Calculated properties

intermetallic Ag4Bi (Ccce) / PBE / formation energy: 0.12 eV per atom
PtCoOSe (R3m), -0.8% biaxial strain in the (0001) plane / PBEsol / mean Fermi velocity: 3.255 10⁵ m/s / energy relative to the unstrained cell: 1.608 meV/atom / mean in-plane stress, positive in tension: -1.898 GPa
SnRu2SeS2 (Pc) / SevenNet-0+D3(BJ) (machine-learned potential) / lowest optical phonon at the zone centre (negative if imaginary): 48.65 cm⁻¹
PbBi2Se4 (lead bismuth selenide), free-standing 2D crystal, +3% in-plane uniaxial strain perpendicular to the shortest lattice vector, other dimensions fixed / PBE / electron affinity: 5.23 eV
Mo2CoS4 (molybdenum cobalt sulfide) (C2/m), +1% (010) biaxial strain / PBE / density of states within about 0.2 eV of the Fermi level: 0.496 states/eV per atom / energy relative to the unstrained cell: 2.139 meV/atom / mean in-plane stress, positive in tension: 2.295 GPa
cuprous chromite (C2/m), +1% (001) biaxial strain / PBEsol / largest spin moment on one atom: 2.688 μB / energy relative to the unstrained cell: 1.033 meV/atom / mean in-plane stress, positive in tension: 1.882 GPa; vs expt.: CuCrO2 (R-3m): ordered moment 2.8 μB (for Cr, give or take 0.2, the largest moment of an elliptical helix, at 5 K, by neutron diffraction, on a single crystal)
Ga3PNSb (Imm2) / PBE / density of states within about 0.2 eV of the Fermi level: 0.217 states/eV per atom
SiZrO4 (Cmmm) / LDA / lowest optical phonon at the zone centre (negative if imaginary): 128.5 cm⁻¹
HfTiO4 (P21) / MACE-MPA-0+D3(BJ) (machine-learned potential) / formation energy: -3.47 eV per atom; vs expt.: HfTiO4 (orthorhombic alpha-PbO2 type, disordered, Pbcn): formation enthalpy -2034 kJ/mol (powder, 298 K, oxide-melt solution calorimetry with tabulated oxide enthalpies)
Li4NbAg3O8 (lithium niobium silver oxide) (C2/m) / HSE06 / calculated band gap: 0.00 eV
Ti3Mo3Al2C4 (titanium molybdenum aluminum carbide) (P-3m1), under 12 GPa / r²SCAN / change in volume: -5.277 %
InGa2SbBi2 (P3m1), +1.5% (0001) biaxial strain / r²SCAN+D3(BJ) / volume: 33.4 Å³ per atom
GaBP2 (P-4m2), under 20 GPa / SCAN / volume: 13.6 Å³ per atom
VWS2Se2 (P3m1) / r²SCAN / calculated band gap: 0.00 eV
chromium niobate (Cmmm), ↑↓↑↓ spin stacking of (010) planes / HSE06 / magnetic moment: 0.00 μB per atom
Ta4GeC3 (P-43m), +0.5% strain applied along the [001] axis / LDA / lowest optical phonon at the zone centre (negative if imaginary): 96.45 cm⁻¹
PdAuPb4 (I422), -1.2% biaxial strain in the (001) plane / r²SCAN / lattice constant a: 7.053 Å / lattice constant c: 5.978 Å / density: 12.64 g/cm³ / mean distance to the nearest neighbour: 3.021 Å / shortest distance from Pd to its first shell of neighbours: 2.989 Å / longest distance from Pd to its first shell of neighbours: 3.036 Å
InGaAl2O6 (indium gallium aluminum oxide) (Cm), -1% strain applied along the [100] axis / PBE / lattice constant a: 11.34 Å / lattice constant b: 3.173 Å / lattice constant c: 6.805 Å / density: 4.810 g/cm³ / mean distance to the nearest neighbour: 1.850 Å / shortest distance from O to its first shell of neighbours: 1.747 Å
Y3Sc3GaN7 (yttrium scandium gallium nitride) (R3m) / LDA / formation energy: -2.12 eV per atom
rhombohedral cadmium metastannate, under biaxial strain of +3% in the (10-10) plane, other dimensions fixed / PBEsol / mean distance to the nearest neighbour: 2.126 Å / shortest distance from O to its first shell of neighbours: 2.084 Å / longest distance from O to its first shell of neighbours: 2.289 Å
PbTiO3 (R3m) / PET-OMAD-S (machine-learned potential) (remark: doubtful: the cell is unstable against strain in DFT) / elastic constant C11: 238.9 GPa / elastic constant C12: 90.65 GPa / elastic constant C13: 55.16 GPa / elastic constant C33: 190.4 GPa / elastic constant C44: -35.59 GPa
Fe3Pt2 (P4/mmm), no spin / PBEsol / calculated band gap: 0.00 eV
Sn4S7Se (R3m) / PBE (remark: doubtful) / static dielectric constant: 14.5
intermetallic AgCuIn (Imm2), under 3 GPa / vdW-DF / volume: 18.0 Å³ per atom